Simulation summary

PET-OMat-S (machine-learned potential) predicts that Ga3Al3N5P in P3m1 has a volume of 12.4 Å³/atom.

PBE+D3 gives In2GaSeS3 in P3m1 a volume of 25.1 Å³/atom.

PET-MAD-S 1.6 (machine-learned potential) gives Al2NP in R3m a volume of 14.9 Å³/atom.

PBE+D3(BJ) predicts that VPt2Se6 in C2/m (-3% isotropic strain within the (001) plane) has a volume of 19.5 Å³/atom.

DFT (r2SCAN) predicts that KCaWNbO6 in F-43m (at 10 gigapascals) has a volume of 12.0 Å³/atom.

DFT (r2SCAN) gives L12 YIn3 a volume of 24.6 Å³/atom. In experiments on it, the volume is 24.33 Å³/atom (diffraction).

DFT (r2SCAN) predicts that Sn3SiGe2 in Imm2 (-2% isotropic strain within the (001) plane) has a volume of 27.6 Å³/atom.

DFT-PBE predicts that Au10SnBi in C2 (+1.6% [100] uniaxial strain) has a volume of 19.4 Å³/atom.

DFT-PBE gives Ti4CN3 in Cmmm (+1% isotropic strain within the (100) plane) a volume of 9.9 Å³/atom.

PET-OMat-S (machine-learned potential) gives Pt3IrSi4 in Cm a volume of 15.1 Å³/atom.

MACE-MPA-0+D3(BJ) (machine-learned potential) predicts that Al2O3 in R-3 (-1% uniaxial strain along [0001]) has a volume of 8.9 Å³/atom. Measurements on unstrained Al2O3 (R-3c) find a volume of 8.53 Å³/atom (diffraction).

PET-OMat-S (machine-learned potential) predicts that KEuPd5Cu5 in Cmm2 has a volume of 17.4 Å³/atom.